DFT results

formula  symmetry  system  theory  theoretical VBM–CBM gap [eV]  experimental value
Ba$_3$SrPb$_2$O$_8$  #38  -  HSE  2.57  -
BaSrHgSn  F-43m  -  BEEF-vdW  0.25  -
wolframite-type nickel(II) molybdate  -  magnetic moments in a 120° spiral  HSE  2.76  NiMoO4 (P2/c): band gap = 1.7 eV (polycrystal, 295 K, optical reflectance edge)
Y$_3$IrAl$_3$SnGe  #174  uniaxial [11$\bar{2}$0] strain of +0.75%  HISS  0.00  -